DFT results

Ba2LaPO6 (space group Fm-3m) / GGA-PBEsol / volume: 14 A^3/atom
InGaNAs (space group P3m1), (11-20) face, d_slab = 5.4 Å / SevenNet-0 (machine-learned potential) / surface formation energy: 0.0 J m⁻²
In2GaAl2P5 (space group Cm) / PBE+D3(BJ) / effective mass of electrons: 0.15 m_e
ordered GeS0.5Se0.5 (space group Pmc21), 2D sheet, thickness 1 layer / DFT-LDA / energy of cleavage: 0.5 J m⁻²
PdCoO2 delafossite, (11-20) face, d_slab = 5.6 Å / GGA-PBE / work function φ: 4.6 eV; vs expt.: PdCoO2 (R-3m): work function 7.8 eV (single crystal, (0001) face, scanning tunnelling microscopy)
AgAl (space group R-3m), (11-20) face, d_slab = 5.9 Å / GGA-PBE / surface formation energy: 0.8 J m⁻²
Bi4S3Te3 (space group Cm), (010) surface, 4.2 Å film / GGA-PBEsol / CBM depth below vacuum: 3.5 eV
La3SiI5 (space group P-1), (001) face, d_slab = 9.1 Å / PBEsol+D3 / CBM depth below vacuum: 3.5 eV
TiMoC (space group P3m1), neutral carbon vacancy defect, 27-atom simulation cell, with respect to the elemental phases / PET-MAD-S 1.6 (machine-learned potential) / formation energy E_f: 2.4 eV
InAlPSb (space group R3m), Ge substituting for Sb, 25% Ge / GGA-PBEsol / unit-cell parameter a: 4.129 Å / length of lattice vector c: 21.17 Å / ⟨d⟩ from the doped site to its 4 NNs: 2.546 Å / volumetric strain based on volume per atom: -3.527 %
Al6P3Sb2As (space group C2) / HSE06@PBE / theoretical bandgap: 1.4 eV
elemental tantalum (Ta) (space group Im-3m), (111) face, d_slab = 10.4 Å / DFT-LDA / work function φ: 4.1 eV; vs expt.: work function 4 eV (single crystal, (111) face, linear temperature fit extrapolated to 0 K, thermionic emission)